First-principles data

r2SCAN meta-GGA run on CuAu-type copper indium disulfide, -1% biaxial strain parallel to (001) finished: volume = 21.1 Å³/atom; vs experiment: unstrained CuInS2 (I-42d): volume 21.20 Å³/atom (diffraction)
DFT-LDA run on Sr4SbBiO (I4mm) finished: volume = 29.3 Å³/atom
optB88-vdW run on NbWMo2Si8 (Pmmm) finished: volume = 14.1 Å³/atom
r2SCAN meta-GGA run on Na₂LiO₃ (Cm) finished: volume = 12.5 Å³/atom